{"formula": "SiBiTe3", "case": "neutral Si-site vacancy (V_Si) in a sheet, supercell size: 30 atoms", "xc": "GGA-PBEsol", "remark": "doubtful: the moment doesn't fit the electron count, so bands are partly filled on this k-mesh", "calculated largest Eg near the Fermi energy [eV]": 0.508, "calculated electronic gap between occupied and empty levels [eV]": 0.000}
{"formula": "Si5GeSn4", "sg": "I-4m2", "xc": "HISS", "calculated largest Eg near the Fermi energy [eV]": 1.008, "calculated electronic gap between occupied and empty levels [eV]": 1.008}
{"formula": "Ba2SrB2O6", "sg": "R-3m", "xc": "HSE06 hybrid DFT", "calculated largest Eg near the Fermi energy [eV]": 5.191, "calculated electronic gap between occupied and empty levels [eV]": 5.191}
{"formula": "TiSnS4", "sg": "P3m1", "xc": "TASK", "calculated largest Eg near the Fermi energy [eV]": 0.923, "calculated electronic gap between occupied and empty levels [eV]": 0.923}
{"formula": "In5Al3As8", "sg": "Cm", "case": "neutral In-site vacancy (V_In) (site 2 of 5), supercell size: 32 atoms", "xc": "r2SCAN meta-GGA", "calculated largest Eg near the Fermi energy [eV]": 0.575, "calculated electronic gap between occupied and empty levels [eV]": 0.000}
{"formula": "Na2CaZn2O4", "sg": "C2/m", "case": "neutral interstitial Li (Li_i), supercell size: 27 atoms", "xc": "HSE06 hybrid DFT", "calculated largest Eg near the Fermi energy [eV]": 2.973, "calculated electronic gap between occupied and empty levels [eV]": 0.000}
{"formula": "MgMoO4", "sg": "Cmcm", "experiment": "MgMoO4 (C2/m): optical gap = 4.97 eV (the energy at which the edge's Urbach tails converge, from 100 to 500 K, by optical absorption, on a single crystal)", "xc": "r²SCAN-L", "calculated largest Eg near the Fermi energy [eV]": 4.194, "calculated electronic gap between occupied and empty levels [eV]": 4.194}
{"formula": "Rb2KCoH6", "sg": "Fm-3m", "case": "Ca substituting for Rb, 1 in 8", "xc": "HSE06 hybrid DFT", "calculated largest Eg near the Fermi energy [eV]": 4.160, "calculated electronic gap between occupied and empty levels [eV]": 0.000}
{"formula": "Mg2GeO4", "sg": "Fd-3m", "case": "In on the Ge site (In_Ge), 1/8 substitution", "experiment": "Mg2GeO4 (spinel, Fd-3m): optical gap = 5.1 eV (film, spectroscopic ellipsometry)", "xc": "HSE06 hybrid DFT", "calculated largest Eg near the Fermi energy [eV]": 4.949, "calculated electronic gap between occupied and empty levels [eV]": 0.000}
{"formula": "MgCd2ZnO4", "sg": "Cm", "case": "In substituting for Mg (site 1 of 2), 1 in 4", "xc": "r2SCAN meta-GGA", "calculated largest Eg near the Fermi energy [eV]": 0.669, "calculated electronic gap between occupied and empty levels [eV]": 0.000}
{"formula": "Ga3Al5As8", "sg": "Cm", "xc": "HSE06 hybrid DFT", "calculated largest Eg near the Fermi energy [eV]": 1.892, "calculated electronic gap between occupied and empty levels [eV]": 1.892}
{"formula": "RbKAuSb", "sg": "P21/m", "case": "neutral Au on the K site (Au_K), supercell size: 32 atoms", "xc": "GGA-PBEsol", "calculated largest Eg near the Fermi energy [eV]": 0.927, "calculated electronic gap between occupied and empty levels [eV]": 0.927}